We ran MGGAC on MgHg2Zn2Te5 (space group #160) and found that its electron band mass is 0.13 m0.
When Ta2Pd (space group #69) is calculated with HSE06 (remark: doubtful: it includes the strain energy of another functional's geometry), the E_form is -0.30 eV atom⁻¹.
When HfZrMoN3 (space group P63mc) is calculated with HSE06, the DOS within ~0.4 eV of E_F is 0.388 states/eV per atom.
We ran DSH on CuYCl4 (space group #82) and found that its calculated band-gap energy is 6.88 eV.
When SnBi4S7 (space group #164) (uniaxial [11-20] strain of +2.4%, laterally clamped) is calculated with LDA, the strain energy is 4.509 meV atom⁻¹ and the uniaxial normal stress (compression negative) is 2.443 GPa.
When Ni3RhSi8 (space group #221) is calculated with PBEsol, the E_form is -0.50 eV atom⁻¹.
When perovskite LaNiO3 (space group #167) is calculated with HSE06, the average volume per atom is 11.3 Å^3/atom. In the lab, LaNiO3 (R-3c) shows a volume of 11.25 Å³/atom (diffraction).
When CaMnS2O8 (space group #12) (at the lattice parameters of CaCoS2O8) is calculated with PBEsol, the calculated band-gap energy is 1.97 eV.